DFT results

Calculations on Na$_{2}$YAgI$_{5}$Br (P1) with PBEsol yield a Hill shear modulus of 4.31 GPa, a Young's modulus (Voigt–Reuss–Hill average) of 11.54 GPa, an ω$_{max}$(Γ) of the simulation cell of 191.4 cm^-1, a VRH Poisson's ratio of 0.339, a longitudinal acoustic velocity (polycrystalline average) of 2.015 km/s and a transverse sound velocity v$_{t}$ of the polycrystalline aggregate of 0.996 km/s.
With PBEsol, we obtain for CoAl$_{4}$ (I4/mmm) a phonon-limited in-plane resistivity ρ$_{ab}$ at 300 K of 7.580 micro-ohm cm, a 300 K lattice-scattering resistivity along c of 10.86 micro-ohm cm, an electron-phonon coupling constant λ of 0.329 and an electronic mean free path at T = 300 K of 12.60 nm.
With PBEsol+D3, we obtain for Ca4AsSbO (I4mm) (+0.8% biaxial strain in the (100) plane) a calculated E$_{g}$ of 1.04 eV.
Calculations on Sn$_{2}$PbSi$_{5}$ (P$\bar{4}$2m) (-2.25% [001] uniaxial strain, lateral dimensions fixed) with r2SCAN+SOC (remark: doubtful: the gap is so narrow that the bands may be crossed or inverted) yield a calculated direct band gap of 0.017 eV.
With PBEsol, we obtain for Sn$_{4}$SSe$_{2}$Te (R3m) an average volume per atom of 26.7 Å3/atom.
With HISS, we obtain for SbRh$_{3}$ (Pm$\bar{3}$m) (+1.2% equibiaxial strain in (001)) a calculated E$_{g}$ of 0.00 eV.
Calculations on Pb$_{2}$MgN$_{6}$C$_{6}$O$_{6}$ (R$\bar{3}$) with PBEsol (remark: doubtful: the cell isn't fully relaxed) yield an electron effective mass m* of 1.15 m0.
Calculations on Hg3ZnTe4 (Amm2) (at 2 GPa) with LDA (remark: without LO-TO splitting) yield a highest optical phonon frequency at Γ of 184 cm^-1.
With r2SCAN+D3(BJ), we obtain for Cd$_{6}$S$_{5}$Se (P31m) a formation energy of -0.83 eV/atom.
Calculations on Rb$_{2}$NaInI$_{4}$ (P2/m) with LDA yield an electron effective mass m* of 0.51 m0.
Calculations on Ga$_{2}$AlP$_{2}$As (P$\bar{3}$m1) (under 6 GPa) with MACE-MPA-0 (machine-learned potential) yield an average volume per atom of 16.3 Å3/atom.
Calculations on Ta5NbN10 (Amm2) with PBEsol yield an average volume per atom of 12.7 Å3/atom.
With HSE06, we obtain for Pd$_{2}$In$_{3}$ (P$\bar{3}$m1) (-1.6% equibiaxial strain in (0001)) a D(E) averaged from about 0.2 eV below to about 0.2 eV above E$_{F}$ of 0.236 states/eV per atom.
Calculations on PtRh3 (Cmmm) with r2SCAN+D3(BJ)-ATM+SOC yield an average volume per atom of 14.0 Å3/atom.
Calculations on Ti$_{2}$Ga (I4/mmm) with r²SCAN yield an average volume per atom of 16.2 Å3/atom. In the lab, Ti2Ga (P63/mmc) shows a volume of 16.15 Å³/atom (diffraction).
Calculations on stannous telluride (Pnma) (-3% (100) biaxial strain, out-of-plane dimension fixed) with MGGAC yield a D(E) averaged from about 0.2 eV below to about 0.2 eV above E$_{F}$ of 0.038 states/eV per atom.
With PBEsol, we obtain for Ga$_{3}$AlAs$_{2}$Sb$_{2}$ (Pmm2) a lowest ω$_{opt}$(Γ) (< 0 if imaginary) of 49.33 cm^-1, an isotropic average of the lattice thermal conductivity tensor at 300 K of 21.24 W/(m·K) and an average lattice thermal conductivity of the isotopically pure crystal at 300 K of 21.57 W/(m·K).
Calculations on Ca$_{2}$LaTaO$_{6}$ (C2/m) with r2SCAN+D3(BJ) yield a hole effective mass m$_{h}$* harmonically averaged over directions of 2.280 m0.
Calculations on HOF (P2$_{1}$2$_{1}$2$_{1}$) with rVV10 yield a lowest ω$_{opt}$(Γ) (< 0 if imaginary) of 76.77 cm^-1.
With r2SCAN+D3(BJ), we obtain for Au$_{4}$H$_{4}$SeS$_{3}$ (Cm) (-2.4% equibiaxial strain in (100)) an average volume per atom of 18.5 Å3/atom.
With LDA, we obtain for Cd2HgZnTe4 (P-4m2) an elastic tensor component C$_{33}$ of 63.05 GPa, an elastic tensor component C$_{44}$ of 23.08 GPa, a VRH Poisson's ratio of 0.347, a longitudinal acoustic velocity (polycrystalline average) of 3.303 km/s, a transverse sound velocity v$_{t}$ of the polycrystalline aggregate of 1.599 km/s and a Debye temperature from elastic constants of 169.2 K.
Calculations on RbNaSc$_{2}$S$_{4}$ (P$\bar{6}$m2) with r²SCAN yield a ρ$_{calc}$ of 3.043 g cm⁻³, a mean nearest-neighbour (NN) spacing of 2.726 angstrom, a cell parameter a of 3.797 angstrom, a cell parameter along the c axis of 14.28 angstrom and an average distance from the Na site to its 6 nearest neighbors of 2.905 angstrom.
Calculations on Y$_{2}$SnTe$_{4}$ (C2/m) with LDA yield a Hill shear modulus of 18.41 GPa, a Young's modulus (Voigt–Reuss–Hill average) of 47.13 GPa, a VRH Poisson's ratio of 0.280, a longitudinal acoustic velocity (polycrystalline average) of 3.230 km/s and a transverse sound velocity v$_{t}$ of the polycrystalline aggregate of 1.787 km/s.
With HSE06, we obtain for ZrAuIn (F$\bar{4}$3m) (lattice parameters set to TiAuIn values) a calculated direct band gap of 0.927 eV.
Calculations on cubic zirconium(III) nitride (shear strain of +4.5% between the [001] and [110] directions) with optPBE-vdW (remark: without LO-TO splitting) yield a highest optical phonon frequency at Γ of 478 cm^-1.
With r²SCAN, we obtain for Ti$_{3}$TaNb$_{2}$W$_{3}$Al$_{3}$ (Imm2) (+2% equibiaxial strain in (001)) a cell parameter a of 4.616 angstrom, a b lattice parameter of 13.85 angstrom, a cell parameter along the c axis of 6.247 angstrom, a ρ$_{calc}$ of 9.506 g cm⁻³, a mean nearest-neighbour (NN) spacing of 2.783 angstrom and a smallest first-neighbour distance of tantalum of 2.783 angstrom.
With WC, we obtain for MgZrZn$_{2}$ (P4/mmm) a D(E) averaged from about 0.2 eV below to about 0.2 eV above E$_{F}$ of 0.526 states/eV per atom and a Fermi velocity averaged over the Fermi surface of 5.060 10⁵ m/s.
With PBEsol, we obtain for ordered CdS$_{0.4}$Te$_{0.6}$ (I$\bar{4}$m2) an electron effective mass m* of 0.06 m0.
With r2SCAN+rVV10, we obtain for AgBTeSe (I2$_{1}$2$_{1}$2$_{1}$) (remark: doubtful: the cell and its end members may not have kept one structure) an E$_{mix}$ (ref. AgBSe$_{2}$ and AgBTe$_{2}$, both I$\bar{4}$2d) of 6.374 meV per atom.
With r²SCAN, we obtain for PdPt5 (C2/m) an average distance from the Pd site to its 12 nearest neighbors of 2.780 angstrom.
With rev-vdW-DF2, we obtain for ZrWMo$_{2}$Si$_{8}$ (P4/mmm) an average volume per atom of 14.2 Å3/atom.
With r²SCAN, we obtain for Y$_{2}$Ag$_{3}$ (I4/mmm) (lattice parameters set to Sc$_{2}$Ag$_{3}$ values) a ρλ along the c-axis of 14.30 10⁻¹⁶ Ω m².